crystal, space group, case, theory, remark, result, experiment
Ba4In2Te5Se3, P1, -, PBEsol, doubtful: the cell and its end members may not have kept one structure, energy of mixing from Ba2InTe4 and Ba2InSe4 in the P21/m structure 17.64 meV/atom, -
monoclinic AlIn₂GaP₃Sb, "Pm, no. 6", -, LDA, -, hole mass (harmonic mean over directions) 0.141 m_e, -
rhombohedral iron tin bismuth oxide Fe₂SnBiO₆, "R3, no. 146", "neutral Fe vacancy (VFe) (3-fold site), 40-atom supercell", r2SCAN, not the ground state, mean outward shift of the defect site's first shell of neighbours 0.231 Å; largest shift of a host atom 0.340 Å, -
rhombohedral Ba₂Pd₆SiP, "R3̄m, no. 166", "neutral Si-on-Pd antisite (SiPd), 30-atom supercell", r²SCAN+SOC, -, density of states within about 0.4 eV of the Fermi level 0.352 states/eV per atom, -
tetragonal intermetallic AgIn₈, "I4/mmm, no. 139", "(101) facet, 8.2-Å-thick slab", BLYP, doubtful: it includes the strain energy of another functional's geometry, surface energy 0.05 J/m2, -
sanguite (KCuCl3), P21/c, "(010) surface, 13.7 Å film", PBEsol, not the ground state, ionization potential 5.42 eV, -
skutterudite CeRu₄P₁₂, -, "neutral Ru vacancy (VRu), 34-atom supercell, elemental reference states", PBEsol, -, formation energy 5.37 eV, -
tetragonal intermetallic Zr₂Ag₃, "P4/nmm, no. 129", -, PBEsol, -, volume 18.7 Å³/atom, -
MoSi2-type Au₂Al, -, "substitutional Pt impurity at the Al site (PtAl), on 1 of 9 sublattice sites", r2SCAN, -, density of states within about 0.4 eV of the Fermi level 0.263 states/eV per atom, -
trigonal intermetallic RbK₃Na₂Bi₂, "P3m1, no. 156", "neutral K vacancy (VK) (next to 4 Bi, 1 K, 3 Na and 3 Rb), 32-atom supercell, elemental reference states", LDA, doubtful: it includes the strain energy of another functional's geometry, formation energy 1.42 eV, -
hexagonal intermetallic Sc₃Zr, "P6̄m2, no. 187", -, rev-vdW-DF2, doubtful: it includes the strain energy of another functional's geometry, formation energy 0.01 eV/atom, -
Ta3GeN, Cmcm, "neutral Ta vacancy (17-fold site), 30-atom cell, from the pure elements", r²SCAN+SOC, doubtful: it includes the strain energy of another functional's geometry, formation energy 1.68 eV, -
cubic intermetallic ScRhCuAl, "F4̄3m, no. 216", -, SG4, -, density of states within about 0.2 eV of the Fermi level 0.564 states/eV per atom; mean Fermi velocity 5.292 10⁵ m/s, -
intermetallic RuIr₈, -, "slab cut parallel to the (110) plane, slab thickness ca. 12 Å, Miller indices {100} referred to the underlying cubic lattice", optB88-vdW, -, density of states within about 0.2 eV of the Fermi level 0.987 states/eV per atom, -
LaNi2Zn5, -, "(010) film, about 7 Å thick (on the ordered crystal's own axes), with Cd for the outermost Zn", SCAN+rVV10, doubtful, density of states within about 0.2 eV of the Fermi level 0.572 states/eV per atom, -
trigonal intermetallic SrAu₂AgZn₂, "P3̄m1, no. 164", "(112̄0) facet, 6.7-Å-thick slab", PBEsol, -, surface energy 0.94 J/m2, -
cubic intermetallic Ti₃In, "Fm3̄m, no. 225", "neutral Ti vacancy (VTi) (next to 8 Ti), 32-atom supercell", r2SCAN, -, density of states within about 0.4 eV of the Fermi level 0.860 states/eV per atom; spin polarisation near the Fermi level -13.95 %; net spin moment of the cell 14.37 μB; largest spin moment on one atom 1.596 μB, -
rhombohedral titanium vanadium oxide TiVO₃, "R3c, no. 161", -, optB88-vdW, -, largest spin moment on one atom 1.931 μB, -
orthorhombic intermetallic Mn₅Co, "Cmmm, no. 65", "(100) facet, 7.0-Å-thick slab", SOGGA, doubtful, density of states within about 0.2 eV of the Fermi level 1.367 states/eV per atom; spin polarisation near the Fermi level -12.82 %; largest spin moment on one atom 3.167 μB, -
In4BiTe3, I4/mmm, "neutral In vacancy (next to 1 Bi and 5 Te), 32-atom cell", r2SCAN, -, mean outward shift of the defect site's first shell of neighbours 0.042 Å; largest shift of a host atom 0.209 Å, -
monoclinic SnGeSb₄Te₈, "C2/m, no. 12", "2D slab, thickness of 2 layers", r²SCAN+rVV10, -, electron affinity 4.25 eV, -
BaSiO3, P212121, -, r2SCAN, -, lattice constant a 4.589 Å; lattice constant b 5.617 Å; lattice constant c 12.48 Å, "a = 4.58, b = 5.611, c = 12.431 Å (XRD, on the paper's own axes)"
In9Sn2Bi, P4/mmm, "neutral In vacancy (site 4 of 4), 24-atom cell, from the pure elements", HSE06, doubtful: it includes the strain energy of another functional's geometry, formation energy 0.21 eV, -
tetragonal GaNbO₄ (gallium orthoniobate), "I4̄, no. 82", "substitutional Zn impurity at the Ga site (ZnGa), on 1 of 4 sublattice sites", PBEsol, -, net spin moment of the cell 1 μB; largest spin moment on one atom 0.095 μB, -
intermetallic La₂Rh, -, "slab cut parallel to the (112̄0) plane, thickness ≈ 8 Å", r2SCAN, -, work function 2.87 eV, -
Ba2MgPtO6, Fm-3m, "Sn substituting for Mg, 1 in 4", HSE06, "doubtful: the cells may be in different spin or electronic states, so their differences needn't come from the stated change", substitution energy -1.17 eV, -
triclinic magnesium lead selenide Mg₂Pb₅Se₇, "P1̄, no. 2", "substitutional Na impurity at the Mg site (NaMg), on 1 of 4 sublattice sites", HSE06, -, computed widest gap near the Fermi level 1.122 eV; computed gap between filled and empty levels 0.000 eV, -
orthorhombic Ag₂TeS, "Cmc2₁, no. 36", "neutral interstitial H (Hᵢ), 32-atom supercell", r2SCAN, -, largest shift of a host atom 1.095 Å, -
hexagonal intermetallic TiCo₃, "P6₃/mmc, no. 194", "(0001) facet, 14.4-Å-thick slab", PBEsol, -, largest spin moment on one atom 1.291 μB, -
L12 Pt₃Sn, -, "substitutional Sb impurity at the Sn site (SbSn), on 1 of 8 sublattice sites", optB86b-vdW, -, density of states within about 0.4 eV of the Fermi level 0.351 states/eV per atom, -
orthorhombic In₂Ga₂P₃As, "Fmm2, no. 42", "substitutional Al impurity at the Ga site (AlGa), on 1 of 8 sublattice sites", r2SCAN, -, substitution energy -0.47 eV, -
MnAu2Ag, I-4m2, "(100) surface, 8.0 Å film", r2SCAN, -, surface energy 1.20 J/m2, -